First-principles data

DFT (PBEsol) run on AsMgRu (space group P4/nmm, No. 129) finished: atomic volume = 16.9 Å^3/atom
MACE-MPA-0 (machine-learned potential) run on C2Fe2La (space group I4/mmm, No. 139), +4.5% equibiaxial strain in (001) finished: atomic volume = 12.9 Å^3/atom
DFT (PBEsol) run on SrAu2Te2 (space group I4/mmm) finished: atomic volume = 25.9 Å^3/atom
r²SCAN+rVV10 run on Mo2MnS2Se4 (space group P3m1) (remark: not the ground state) finished: atomic volume = 20.4 Å^3/atom
AM05 run on NbW2 (space group Cmmm, No. 65) finished: atomic volume = 16.1 Å^3/atom
r²SCAN+D3(BJ) run on SSb4SeTe4 (space group P2/m, No. 10) finished: atomic volume = 30.4 Å^3/atom
DFT (PBEsol) run on AuInS2 (space group P-4m2, No. 115) finished: atomic volume = 23.6 Å^3/atom
LAK run on Pt2Ta5Zr (space group P-4m2, No. 115) finished: atomic volume = 18.2 Å^3/atom
MACE-MPA-0 (machine-learned potential) run on In2AlGa3P6 (space group P1) finished: atomic volume = 22.7 Å^3/atom
PET-MAD-S 1.6+D3(BJ) (machine-learned potential) run on BeHg7SSe7 (space group P3m1, No. 156) finished: atomic volume = 27.2 Å^3/atom
TM run on AsGaO3 (space group R3m, No. 160) (remark: doubtful: the cell isn't fully relaxed) finished: atomic volume = 12.4 Å^3/atom
GFN1-xTB (tight binding) run on CGeSi8 (space group R3m, No. 160), under 4 GPa finished: atomic volume = 19.2 Å^3/atom
hybrid DFT (HSE06) run on Ge4SiSn3 (space group Amm2, No. 38), +0.5% equibiaxial strain in (100) finished: atomic volume = 27.1 Å^3/atom
DFT (r2SCAN) run on CsO2Sb (space group C2/c, No. 15) finished: atomic volume = 24.1 Å^3/atom
revPBE0 run on Br2Pb (space group Fm-3m, No. 225) finished: atomic volume = 34.3 Å^3/atom [expt.: Br2Pb (Pnma): volume = 30.32 Å³/atom (diffraction)]
DFT (PBEsol) run on AlV4W (space group P4/mmm, No. 123) finished: atomic volume = 13.7 Å^3/atom